Computed values

Crystal & Symmetry & Case & Theory & Remark & Result & experimental value \\
\hline
Mg$_{3}$SeTe$_{2}$ & Imm2, No. 44 & under uniaxial strain of +1.5% in the [100] direction & PBEsol+D3(BJ) & - & computed smallest direct gap 2.153 eV & - \\
YScInN3 & Cm & - & PET-OMat-S (machine-learned potential) & - & lowest optical phonon at the zone centre (negative if imaginary) 92.66 cm⁻¹ & - \\
Rb2Au2I5Cl & Cm & - & PET-OMat-S (machine-learned potential) & - & volume 42.9 Å³ per atom & - \\
AgTaP$_{2}$ & R$\bar{3}$m, No. 166 & at p = 10 GPa & PBE & doubtful: the k-mesh, or the interpolation on it, may be too coarse & density of states within about 0.2 eV of the Fermi level 0.337 states/eV per atom & - \\
WMoS2Se2 & Pm & -1% biaxial strain in the (001) plane & GFN1-xTB (tight binding) & - & computed band gap 1.27 eV & WMoS2Se2 (alloy, P63/mmc): optical gap = 1.74 eV (nanostructure, UV-Vis absorbance) \\
SrZnOTe & Cmcm, No. 63 & in the unit cell of SrNiOTe & PBE & - & density of states within about 0.2 eV of the Fermi level 0.188 states/eV per atom & - \\
Na4AgCl5 & Immm & - & PW91 & - & computed band gap 2.67 eV & - \\
Zn₃SSeTe & P3m1 & - & MACE-MPA-0 (machine-learned potential) & - & bulk modulus 51 GPa & - \\
YIn$_{2}$AlO$_{6}$ & R3, No. 146 & under uniaxial strain of -0.8% in the [0001] direction & r2SCAN & - & mean transverse strain 0.195 % & - \\
PbCl$_{2}$ & - & sheet & LDA & - & ionization energy 7.32 eV & - \\
CoAuSi2As2 & R3m & on the lattice of CoZnSi2As2 & PBEsol & - & density of states within about 0.2 eV of the Fermi level 0.527 states/eV per atom & - \\
Cs4BaBr6 & R-3c & +3.6% uniaxial strain along [11-20] & r2SCAN & - & computed band gap 4.84 eV & - \\
Cr$_{3}$Fe$_{3}$Ge$_{2}$ & P$\bar{6}$m2, No. 187 & - & MACE-MPA-0 (machine-learned potential) & - & shear modulus (Hill average) 53.80 GPa; Young's modulus (Hill average) 143.8 GPa; elastic constant C11 238.3 GPa; elastic constant C12 134.6 GPa; elastic constant C13 84.87 GPa; elastic constant C33 240.9 GPa & - \\
WMo$_{3}$S$_{5}$Se$_{3}$ & Cm, No. 8 & (100)-plane biaxial strain: +1.5% & GFN1-xTB (tight binding) & - & computed band gap 0.98 eV & - \\
hcp Li & P63/mmc & - & PBE & - & density of states within about 0.4 eV of the Fermi level 0.467 states/eV per atom & - \\
Na2TaNbO6 & R3 & +1% uniaxial strain along [0001] & PBE & - & energy relative to the unstrained cell 0.555 meV/atom; uniaxial stress, positive in tension 1.644 GPa & - \\
sellaite (MgF$_{2}$) & - & (001)-plane biaxial strain: -3.6% & GW (G0W0@LDA) & - & computed band gap 12.02 eV & unstrained MgF2 (P42/mnm): optical gap = 11.8 eV (single crystal) \\
HfFe6Ge6 & P6/mmm & spins ferromagnetic & r2SCAN+rVV10 & - & density of states within about 0.4 eV of the Fermi level 0.480 states/eV per atom; spin polarisation near the Fermi level -14.23 %; largest spin moment on one atom 2.382 μB & HfFe6Ge6 (P6/mmm): ordered moment = 1.9 μB (for Fe, at a low temperature, by neutron diffraction, on a powder) \\
Ba$_{2}$ZrRuO$_{6}$ & P4/mmm, No. 123 & - & SevenNet-0 (machine-learned potential) & - & bulk modulus 149 GPa & - \\
RuNiGeSi & Pmn2$_{1}$, No. 31 & - & WC & doubtful & density of states within about 0.2 eV of the Fermi level 0.110 states/eV per atom & - \\
orthorhombic NiGe & Pnma, No. 62 & (001)-plane biaxial strain: +2% & RPBE+SOC & - & density of states within about 0.2 eV of the Fermi level 0.278 states/eV per atom & - \\
hcp Fe & P63/mmc & +2.25% biaxial strain in the (10-10) plane, other dimensions held & EAM (force field) & - & lowest optical phonon at the zone centre (negative if imaginary) 72.28 cm⁻¹ & - \\
RuMoCN & P$\bar{6}$m2, No. 187 & - & LDA & - & density of states within about 0.2 eV of the Fermi level 0.679 states/eV per atom & - \\
WN & F$\bar{4}$3m, No. 216 & at p = 8 GPa & SevenNet-0 (machine-learned potential) & - & volume 12.4 Å³ per atom & WN (P-6m2) at ambient pressure: volume = 10.23 Å³/atom (diffraction) \\
TiSiC$_{2}$ & P6$_{3}$mc, No. 186 & (0001)-plane biaxial strain: -1% & PET-OMAD-S (machine-learned potential) & - & volume 11.5 Å³ per atom & - \\
stannite Cu2HgSiTe4 & I-42m & - & r2SCAN & - & volume 28.0 Å³ per atom & - \\
B2 MgAu & - & - & EAM (force field) & - & elastic constant C11 86.19 GPa; elastic constant C12 103.2 GPa; elastic constant C44 65.94 GPa & - \\
Rb3Na2Br5 & I4/mmm & - & r2SCAN & - & electron effective mass 0.39 electron masses & - \\
InAl$_{2}$BN$_{4}$ & Amm2, No. 38 & - & MACE-MPA-0+D3(BJ) (machine-learned potential) & - & volume 13.9 Å³ per atom & - \\
YCI & - & sheet & r2SCAN & - & density of states within about 0.2 eV of the Fermi level 0.296 states/eV per atom & - \\
TaNb$_{5}$AsP$_{5}$ & Cm, No. 8 & (010)-plane biaxial strain: +1.5% & PBEsol & - & lattice constant a 12.01 Å; lattice constant b 3.288 Å; lattice constant c 10.19 Å; density 7.535 g/cm³; mean distance to the nearest neighbour 2.535 Å; shortest distance from Nb to its first shell of neighbours 2.522 Å & - \\
TiPdAgAl & F$\bar{4}$3m, No. 216 & - & PBE & doubtful: it includes the strain energy of another functional's geometry & formation energy -0.29 eV per atom & - \\